Calculated properties

Compound & Space group & System & Functional & Remark & Result & experiment \\
\hline
CO$_6$Si$_2$ & C222 & - & GGA-PBE & - & formation energy -2.05 eV/atom & - \\
α-Fe & - & - & LDA & - & density of states at the Fermi level 1.024 states/eV per atom; mean Fermi velocity 4.268 10⁵ m/s; spin polarisation near the Fermi level 32.78 %; largest spin moment on one atom 1.918 μB & ordered moment = 2.18 μB (for Fe, net of 3d and 4s parts, neutron diffraction) \\
PtTe & R-3m & biaxially strained by -3.6% in the (10-10) plane & LDA & - & density of states within about 0.2 eV of the Fermi level 0.475 states/eV per atom; mean Fermi velocity 8.119 10⁵ m/s & - \\
Hf$_5$N$_6$Zr & P-6m2 & biaxially strained by -3.6% in the (11-20) plane & MACE-MPA-0 (machine-learned potential) & - & energy relative to the unstrained cell 57.85 meV/atom; mean in-plane stress, positive in tension -23.23 GPa & - \\
Al$_5$Cu$_3$Ru$_2$ & P4/mmm & - & GGA-PBE & - & lowest optical phonon at the zone centre (negative if imaginary) 78.83 cm⁻¹ & - \\
NiAuSn8 & C222 & +4.5% uniaxial strain along [001] & GGA-PBE & - & density of states within about 0.2 eV of the Fermi level 0.431 states/eV per atom; uniaxial stress, positive in tension 3.345 GPa & - \\
Ga2TeSe & P-3m1 & -1.2% uniaxial strain along [0001] & HSE & - & calculated smallest direct gap 1.045 eV & GaTe0.5Se0.5 (alloy, monoclinic, C2/m): band gap = 1.8 eV (nanostructure, photoluminescence) \\
BrCs$_3$I$_2$ & C2/m & (010) in-plane biaxial strain of +3%, no out-of-plane cell relaxation & HSE06@PBE & - & calculated band gap 4.68 eV & - \\
Ga3In2N5 & R-3m & - & GGA-PBEsol & - & density 7.916 g/cm³; mean distance to the nearest neighbour 2.184 Å; lattice constant a 3.108 Å; lattice constant c 38.27 Å; mean distance from the Ga site to its 6 nearest neighbours 2.154 Å & - \\
Ba$_2$O$_6$TiZr & Amm2 & [010]–[100] shear strain: +3.38% & PBE+U & - & mean electron effective mass 0.68 m_e & - \\
chalcopyrite CuBSe2 & I-42d & - & r²SCAN & - & calculated band gap 1.72 eV & - \\
Ga2InAlSb4 & P3m1 & - & MACE-MPA-0 (machine-learned potential) & - & shear modulus (Hill average) 23.26 GPa; Young's modulus (Hill average) 59.86 GPa; elastic constant C11 79.02 GPa; elastic constant C12 35.17 GPa; elastic constant C13 25.54 GPa; elastic constant C33 91.09 GPa & - \\
ordered VSe$_{1.5}$Te$_{0.5}$ & - & 2D form, -1.2% in-plane biaxial strain & MACE-MPA-0 (machine-learned potential) & - & energy relative to the unstrained cell 2.565 meV/atom; mean in-plane stress, positive in tension -1.056 N/m & - \\
In2NP & R3m & - & LAK & doubtful: it includes the strain energy of another functional's geometry & formation energy -0.11 eV/atom & - \\
Y2ScInN4 & R3m & -4.5% biaxial strain in the (0001) plane, other dimensions held & vdW-DF-C09 & - & calculated smallest direct gap 1.070 eV & - \\
GaAlN2 & P3m1 & P3m1 order with 50% unlike pairs & GGA-PBE & - & volume 11.2 Å³/atom & - \\
BaBi$_2$Mn$_2$ & I4/mmm & biaxially strained by +3.6% in the (100) plane & SevenNet-l3i5 (machine-learned potential) & - & energy relative to the unstrained cell 10.66 meV/atom; mean in-plane stress, positive in tension 1.667 GPa & - \\
AsGaSc$_2$Ta$_2$ & F222 & - & GGA-PBE & - & longest distance from As to its first shell of neighbours 2.794 Å & - \\
rock-salt CrN & Fm-3m & - & LDA (VWN) & not the ground state & calculated band gap 0.00 eV & - \\
BN & - & 2D form & LDA & - & lowest optical phonon at the zone centre (negative if imaginary) 824.1 cm⁻¹ & - \\
fluorite-type O$_2$Sn & - & - & r²SCAN & - & calculated smallest direct gap 2.232 eV & O2Sn (rutile, P42/mnm): band gap = 3.5 eV \\
Al$_3$As$_2$GaPSb & Amm2 & biaxially strained by +1.2% in the (001) plane & GGA-PBE & - & energy relative to the unstrained cell 2.163 meV/atom; mean in-plane stress, positive in tension 1.186 GPa & - \\
OZn & F-43m & -3% [111] uniaxial strain & GGA-PBEsol & - & energy relative to the unstrained cell 5.612 meV/atom; uniaxial stress, positive in tension -4.772 GPa & - \\
CoPtSi$_2$ & P2$_1$ & biaxially strained by +2.25% in the (010) plane & MS2 & - & calculated band gap 0.00 eV & - \\